First-principles data

* Ba4CdRe2O12 (space group R3m): DFT-HSE06 calculated band gap E_g 3.3 eV
* MgCoMn3O8 (space group C2/m): DFT-HSE06 calculated band gap E_g 2.6 eV
* BiZnO3 (space group P-1, #2): DFT-HSE06 calculated band gap E_g 2.2 eV
* Ba4AuTe3 (space group Pmmm): DFT-HSE06 calculated band gap E_g 0.0 eV
* La3Rh2(CN)2N (space group I4/mmm, #139): DFT-r2SCAN calculated band gap E_g 0.0 eV
* Rb2Ni3Te4 (space group Fmmm, #69): DFT-HSE06 calculated band gap E_g 1.1 eV
* Cs2Pa3NpO12 (space group R-3m): DFT-HSE06 calculated band gap E_g 2.7 eV
* PrAl3Br12 (space group P3121, #152): DFT-HSE06 (remark: 4f levels left out) calculated band gap E_g 4.6 eV
* Mn2OF3 (space group Imma): DFT-HSE06 calculated band gap E_g 1.4 eV
* ordered LaNiSb0.5P0.5 (space group P-6m2, #187): DFT-HSE06 calculated band gap E_g 0.0 eV
* Sr2Fe2O5 (space group Fmmm, #69): DFT-HSE06 calculated band gap E_g 3.1 eV [experiment: Sr2Fe2O5 (Ima2): band gap 2.0 eV (film, optical transmission edge)]
* FrSH (space group I4/m, #87): DFT-HSE06 calculated band gap E_g 4.3 eV